Simulation summary

## LiNbCl6 (R-3)
vdW-DF-cx results
average volume per atom: 22.7 Å^3/atom

## MgCdS2 (Pmc21)
AM05 results
formation energy per atom: -0.99 eV per atom

## thortveitite-type Mg2P2O7
r²SCAN results
m_h* (harmonic average over directions): 2.206 mₑ
median energy of optical transitions: 13.93 eV

## Sr2HfPtO6 (C2/m), at 10 GPa
vdW-DF-cx results
calculated E_g (direct): 1.908 eV

## Cu6S5Se (C222)
PET-OMat-S (machine-learned potential) results
formation energy per atom: -0.18 eV per atom

## KNCO (R3m)
vdW-DF2 results
remark: without LO-TO splitting
top zone-centre optical mode: 2167 cm^-1

## Sn4S3Se (Amm2)
LDA results
calculated E_g (direct): 0.465 eV
experiment: SnS0.75Se0.25 (alloy, orthorhombic, Pnma): smallest direct gap = 1.2 eV (film, UV-Vis transmission)

## Ba2BiI (R-3m)
GGA-PBEsol results
incompressibility: 21 GPa